DFT results

Within DFT (PBE), MgZnSe2 (R-3m) is found to have a calculated smallest direct gap of 0.689 eV. fluorite-type nickel disilicide (under 6 GPa) was studied in DFT-LDA, where its lowest optical phonon at the zone centre (negative if imaginary) equals 335.6 cm⁻¹. Within DFT (PBE), BaGe (barium monogermanide) (Cmcm) is found to have a density of states within about 0.2 eV of the Fermi level of 0.307 states/eV per atom. Within HSE06@PBE, Ba2NCl (R-3m) is found to have a calculated band gap of 1.96 eV. When TlInS2 (layered, C2/c) is measured, the band gap is 2.28 eV (fundamental absorption edge). Within DFT-LDA, thallium indium disulfide-III (P63/mmc) (remark: doubtful: the gap is so narrow that the bands may be crossed or inverted) is found to have a calculated band gap of 0.08 eV. Within DFT-LDA, ceria (CeO2) (Fm-3m) (at 5 GPa) (remark: doubtful) is found to have an electron effective mass of 3.09 electron masses. Within PBE0@PBE, Ga2AlAs3 (Imm2) is found to have a calculated band gap of 2.32 eV. ZnOsO4 (P2/c) was studied in r2SCAN meta-GGA, where its formation energy equals -1.18 eV per atom. Within DFT (PBEsol), Ga2AlSb3 (P3m1) is found to have a bulk modulus of 53 GPa. When TiB2 (P6/mmm) is measured, the bulk modulus is 256 GPa (hexagonal, from single-crystal elastic constants). Within PET-OMAD-S (machine-learned potential), AlB2-type titanium diboride is found to have a bulk modulus of 242 GPa. Experiment gives ZnTiO3 (R-3) a band gap of 3.1 eV. Within PBE0, ilmenite-type zinc metatitanate (R-3) is found to have a calculated smallest direct gap of 5.487 eV. Within rev-vdW-DF2, kotulskite (palladium monotelluride) (under 2 GPa) is found to have a lowest optical phonon at the zone centre (negative if imaginary) of 83.65 cm⁻¹.